DFT results

| formula | space group | case | functional | remark | computed widest gap near the Fermi level [eV] | computed gap between filled and empty levels [eV] | experiment |
|---|---|---|---|---|---|---|---|
| AgCl | R3m | Cd substituting for Ag (site 1 of 4), 1 in 16 | MS0 | - | 1.261 | 0.000 | undoped AgCl (Fm-3m): band gap 3.2 eV (298 K) |
| CaSnO3 | R-3 | Gd substituting for Ca, 25% Gd | DFT-HSE06 | - | 4.012 | 0.000 | undoped CaSnO3 (R-3): band gap 4.4 eV (powder, optical absorption) |
| Cd3SSe2 | P3m1 | - | DFT-HSE06 | - | 1.541 | 1.541 | - |
| R-diniobium pentoxide | - | H substitutional on O (next to 2 Nb), 1 out of 30 | DFT-PBEsol | - | 2.053 | 0.000 | undoped Nb2O5 (phase not stated): band gap 3.4 eV (approximate) |
| triclinic TlHSnF6 | P1, #1 | In substitutional on Sn, 1 out of 4 | WC | - | 2.840 | 0.235 | - |
| orthorhombic SrTiO3 (strontium titanium trioxide) | Imma, #74 | Ni substitutional on Ti, 1 out of 6 | DFT-r2SCAN | doubtful | 0.917 | 0.917 | undoped SrTiO3 (cubic perovskite, Pm-3m): band gap 3.25 eV |
| orthorhombic Sc2Se3 (scandium sesquiselenide) | Fddd, #70 | Te substitutional on Se (site 1 of 2), 1 out of 24 | HSEsol | - | 1.284 | 1.284 | undoped Sc2Se3 (Fddd): band gap 2.13 eV |
| zinc-blende Si0.5Ge0.5 | - | - | rSCAN | - | 0.777 | 0.777 | Si0.5Ge0.5 (alloy, amorphous): optical gap 1.45 eV (film, hydrogenated a-Si,Ge:H, about 50 at.% Ge, glow discharge, Tauc plot) |
| monoclinic LaSe2 (lanthanum diselenide) | P21/c, #14 | S substitutional on Se (next to 1 Se), 1 out of 16 | r²SCANh | - | 1.067 | 1.067 | LaSe2 (P21/c): band gap 1.06 eV (film, optical transmission) |
| orthorhombic Zn5HgS3Se3 | Pmm2, #25 | neutral Se vacancy defect (site 1 of 3), 24-atom supercell | GW (G₀W₀@PBEsol) | - | 2.471 | 2.471 | - |
| trigonal Zr3HfS7Se | P3m1, #156 | - | HSE06+D3(BJ) | - | 1.202 | 1.202 | - |
| monoclinic CsSiP2O7F | P21, #4 | Sn substitutional on P (site 2 of 2), 1 out of 8 | DFT-r2SCAN | - | 4.067 | 0.369 | - |